Simulation summary

Crystal; Symmetry; Functional; Remark; Result; measured
LaBi₂Sb₂ (lanthanum bismuth antimonide); Cmcm; r2SCAN+rVV10; -; "zz component of the La electric-field-gradient tensor in its principal axis system 5.88 ×10²¹ V/m²; η_Q(La) 0.62; unsigned quadrupole coupling constant (QCC) of La 29.3 MHz; frequency of the uppermost La NQR line 6.02 MHz"; -
YSc; Cm; DFT (r2SCAN); -; largest sphere-integrated spin magnetisation 0.30 μB; -
Pd3Cd2In; Cmmm; DFT (r2SCAN); -; "occupation n_4d per Pd atom 9.5; barycentre of the filled part of the Pd 4d band referenced to the Fermi energy -2.97 eV; occupation n_4d per Cd atom 10; barycentre of the filled part of the Cd 4d band referenced to the Fermi energy -9.10 eV; occupation n_5s per In atom 1.1; barycentre of the filled part of the In 5s band referenced to the Fermi energy -6.45 eV"; -
DyVB₄ (dysprosium vanadium boride); Pbam; DFT (r2SCAN); -; "average Bader volume per Dy atom 13.5 Å^3; average Bader volume per V atom 9.1 Å^3; average Bader volume per B atom 9.3 Å^3"; -
intermetallic Sc₆Pt₅Al; P2/m; DFT (r2SCAN); -; atomic volume 18 Å^3/atom; -
SrPuCl4; C2/c; r2SCAN+rVV10; -; net spin moment 1.0 Bohr magnetons per atom; -
intermetallic Hf₂ZrZn₃; P4/mmm; DFT (r2SCAN); -; "elastic shear modulus 54.5 GPa; Young modulus 142 GPa; Poisson's ratio σ 0.31; density 9.98 g/cm3; B 122 GPa; universal anisotropy index (5G_V/G_R + K_V/K_R − 6) 1.7"; -
Ni2In-type EuH₂; -; DFT (r2SCAN); -; calculated bandgap energy 0.0 eV; EuH2 (Pnma): band gap = 1.85 eV (optical absorption)
C10H12CuN2O8S2; P21/c; r2SCAN+rVV10; -; "site-projected magnetic moment of N 0.05 μB; site-projected magnetic moment of Cu 0.68 μB"; -
intermetallic LaNb₂Co₉; R-3m; r2SCAN+SOC; -; "MAE density 4.44 MJ/m³; E_MCA 0.50 meV per magnetic atom; anisotropy field 11 T; hardness parameter κ 2.36; theoretical limit of the magnetic energy product (BH)_max 199 kJ/m³; spin magnetization μ₀M 1.00 T"; -
Ce₂O₂(CN₂); P6₃/mmc; DFT (r2SCAN); -; "ΔE_hull 0.0 meV per atom; cohesive energy (E_coh) 6.68 eV atom⁻¹; density 5.21 g/cm3"; -
YZr3Zn4; R-3m; DFT (r2SCAN); -; "reflectance at a wavelength of 450 nm 48 %; reflectance at a wavelength of 550 nm 53 %; reflectance at a wavelength of 633 nm 55 %; reflectance at a wavelength of 650 nm 54 %"; -
intermetallic Sc₅Fe₂Ag; I4/mcm; DFT (r2SCAN); -; site-projected magnetic moment of Fe 2.43 μB; -
Rb₂TeSe₂; Cmc2₁; r2SCAN+rVV10; -; "electron m* (∥ a) 0.28 m_e; c-axis electron effective mass 0.48 m_e; effective mass of electrons along the crystallographic b axis 25 m_e"; -
Ce₃ScO₄Br₄; Amm2; r2SCAN+rVV10; -; electron band mass 8.10 m_e; -
intermetallic Rh₄IrIn₅; P4/mmm; DFT (r2SCAN); -; "occupation n_4d per Rh atom 8.5; barycentre of the filled part of the Rh 4d band referenced to the Fermi energy -2.46 eV; occupation n_5d per Ir atom 8.2; barycentre of the filled part of the Ir 5d band referenced to the Fermi energy -2.70 eV; occupation n_5s per In atom 0.9; barycentre of the filled part of the In 5s band referenced to the Fermi energy -7.04 eV"; -
CaRh3SnGe; P-6m2; DFT (r2SCAN); -; "average Ca Bader charge 1.46 e; average Rh Bader charge -0.69 e; average Sn Bader charge 0.42 e; average Ge Bader charge 0.18 e"; -
intermetallic Rh₄ZnGa₃; R-3m; DFT (r2SCAN); -; atomic volume 13 Å^3/atom; -
NaSc(SO4)2; C2/m; hybrid DFT (HSE06); -; calculated bandgap energy 6.2 eV; -
CuSbS₂; Cc; DFT (r2SCAN); -; "average Cu Bader charge 0.52 e; average Sb Bader charge 1.16 e; average S Bader charge -0.84 e"; -
SrRhPtGe₂ (strontium rhodium platinum germanide); I-4m2; DFT (r2SCAN); -; "zz component of the Sr electric-field-gradient tensor in its principal axis system -2.99 ×10²¹ V/m²; η_Q(Sr) 0.00; unsigned quadrupole coupling constant (QCC) of Sr 22.1 MHz; frequency of the uppermost Sr NQR line 3.68 MHz; zz component of the Rh electric-field-gradient tensor in its principal axis system -2.51 ×10²¹ V/m²; η_Q(Rh) 0.00"; -
CuNi3Se4; P-4m2; DFT (r2SCAN); -; net spin moment 0.0 Bohr magnetons per atom; -
intermetallic La₄ZnIn₃; P4/mmm; DFT (r2SCAN); metallic, and in good metals electrons carry most of the heat; "K/μ 2.06; longitudinal speed of sound 3.50 km s⁻¹; S-wave velocity V_S 1.90 km s⁻¹; mean sound speed 2.12 km s⁻¹; Debye temperature 203 K; minimum lattice contribution to the thermal conductivity 0.42 W/m-K"; -
Rb3IO5; Cmcm; DFT (r2SCAN); -; "electron DOS mass m_de 0.61 m_e; effective density of states in the conduction band at 300 K 1.2e+19 cm^-3; CB1–CB2 separation 0.67 eV; effective mass of holes 14 m_e; m_h* (DOS) 11 m_e; effective density of states at the valence band edge at 300 K 8.8e+20 cm^-3"; -